GaMnVC (space group P63mc) / OFR2 / magnetic moment per atom: 0.49 μB per atom
C10H14O4Pt (space group P-1), at 2 GPa / r²SCAN+D3(BJ) (remark: doubtful: two programs disagree under rVV10) / lattice parameter along the a axis: 5.410 Å / b-axis lattice constant: 6.742 Å [experiment: C10H14O4Pt (P-1): a = 5.724, b = 7.075, c = 7.942 Å (single crystal, 200 K, single-crystal X-ray diffraction, on the paper's own axes)]
ZnCoFe (space group P63/mmc), at the lattice parameters of FeCoSi / DFT (r2SCAN) / magnetic moment per atom: 1.31 μB per atom
Al4Co3Ag (space group P4/mmm) / MACE-MPA-0 (machine-learned potential) / arithmetic mean of the Voigt and Reuss shear moduli: 70.02 GPa / Hill-averaged Young's modulus: 182.8 GPa / single-crystal elastic constant C11: 264.5 GPa / single-crystal elastic constant C12: 105.4 GPa / single-crystal elastic constant C13: 126.9 GPa / single-crystal elastic constant C33: 177.7 GPa
MgSbAlTe4 (space group I-4) / PET-OMAD-S (machine-learned potential) (remark: doubtful: the cell is unstable against strain in DFT) / single-crystal elastic constant C11: 40.15 GPa / single-crystal elastic constant C12: 29.20 GPa / single-crystal elastic constant C13: 18.99 GPa / single-crystal elastic constant C33: 29.09 GPa / single-crystal elastic constant C44: -0.25 GPa
CdMg2CaTe3Se (space group Cmcm) / DFT (PBEsol) / formation energy: -0.93 eV/atom
CaRhFeP2 (space group I-4m2) / hybrid DFT (HSE06) (remark: doubtful: it includes the strain energy of another functional's geometry) / formation energy: -0.74 eV/atom
Pt7Ti (space group I4/mmm), (001) plane strained biaxially by +1% / DFT (PBEsol) / cell volume per atom: 15.0 Å3/atom
C18H10Cl2O2Se2 (space group P-1), at p = 2 GPa / r²SCAN+D3(BJ) / lattice parameter along the a axis: 3.669 Å / b-axis lattice constant: 8.560 Å / cell length c: 11.06 Å / density: 2.337 g cm⁻³ / average distance from each atom to its closest neighbor: 1.273 Å / shortest bond length from Cl to its first coordination sphere: 1.734 Å
Sn2RbKO3 (space group R-3m) / DFT (r2SCAN) / computed direct band gap: 1.300 eV
SnInCa (space group P63/mmc) / HISS / computed E_g: 0.00 eV
C10H9NO2 (space group P21), at p = 2 GPa / PBEsol+D3(BJ) / computed E_g: 2.58 eV
SnTaZrTe6 (space group Cm) / r²SCAN+rVV10 / bulk modulus K: 29 GPa
C10H6S2 (space group P-1), at p = 0.5 GPa / SCC-DFTB+LJ (tight binding) (remark: doubtful) / m_e*: 6.02 m₀
ordered ZnSnAs0.5PSb0.5 (space group P1) / DFT (r2SCAN) / formation energy: -0.20 eV/atom
Al2Rh3Fe (space group P4/mmm), (001) plane strained biaxially by -2.4% / DFT-LDA / magnetic moment per atom: 0.63 μB per atom
chalcopyrite AgGaSe2 (space group I-42d), +0.75% shear strain between [110] and [001] / DFT (r2SCAN) / computed E_g: 0.81 eV [experiment: unstrained AgGaSe2 (chalcopyrite, I-42d): band gap 1.8 eV (298 K, direct)]
Au9CuAg2 (space group C2/m), (100) plane strained biaxially by +1.5% / hybrid DFT (HSE06) / density of electronic states g(E) within roughly 0.4 eV on either side of the Fermi level: 0.218 states/eV per atom / E_strain: 4.257 meV/atom / ⟨σ_∥⟩ (tension positive): 2.458 GPa
Mg2SnTe4 (space group I-42m) / WC (remark: doubtful: the differences between the cells may be largely numerical noise or rounding) / single-crystal elastic constant C44: 16.00 GPa
Co3Ru (space group P-6m2) / PBEsol+DMFT / largest paramagnetic-state d-shell local moment at long times: 0.730 μ_B / largest instantaneous d-shell magnetic moment: 1.613 μ_B / m*/m_band: 1.915
Ni2Ge (space group P-62m), +2% biaxial strain in the (0001) plane / DFT (PBEsol) / cell volume per atom: 11.7 Å3/atom
Pt2VHfSe8 (space group P2/m), AFM stacking of FM (010) layers / HSE06+D3(BJ) / magnetic moment per atom: 0.00 μB per atom
Y2Si2O7 (space group Fd-3m), +1% uniaxial strain parallel to [110] / BLYP / cell volume per atom: 10.7 Å3/atom [experiment: unstrained Y2Si2O7 (C2/m): volume 12.91 Å³/atom (100 K, diffraction)]
Sc2CaO4 (space group Pnma), +3% uniaxial strain parallel to [010] / DFT (r2SCAN) / m_e*: 1.03 m₀